C6H12O4 (P2/c): theory against experiment

Volume. Calculations give 7.83 Å³/atom with r²SCAN+rVV10. Experiment gives 8.41 Å³/atom (208 K, diffraction).